K₂NiSb₂ (space group Cmcm)
functional: r²SCAN
cell volume per atom: 31.3 Å³/atom

Zr₂NiAs₂ (space group P6₃/mmc)
functional: r2SCAN+rVV10
cell volume per atom: 17.4 Å³/atom

Rh₂FeSn (space group I4/mmm)
functional: GGA-PBE
cell volume per atom: 15.2 Å³/atom

KInTe₂ (space group I-4m2)
functional: r²SCAN
cell volume per atom: 36.8 Å³/atom
experiment: KInTe2 (I4/mcm): volume 33.78 Å³/atom (296 K, diffraction)

NiTc2O8 (space group P-3)
functional: r²SCAN
cell volume per atom: 15.4 Å³/atom

PbBi₄Te₇ (space group P-3m1)
functional: r2SCAN+rVV10
cell volume per atom: 34.9 Å³/atom

ReNF (space group I4/m)
functional: GGA-PBE
cell volume per atom: 13.8 Å³/atom

HgSi₂O₄Cl₂ (space group P-1)
functional: r2SCAN+rVV10
cell volume per atom: 18.5 Å³/atom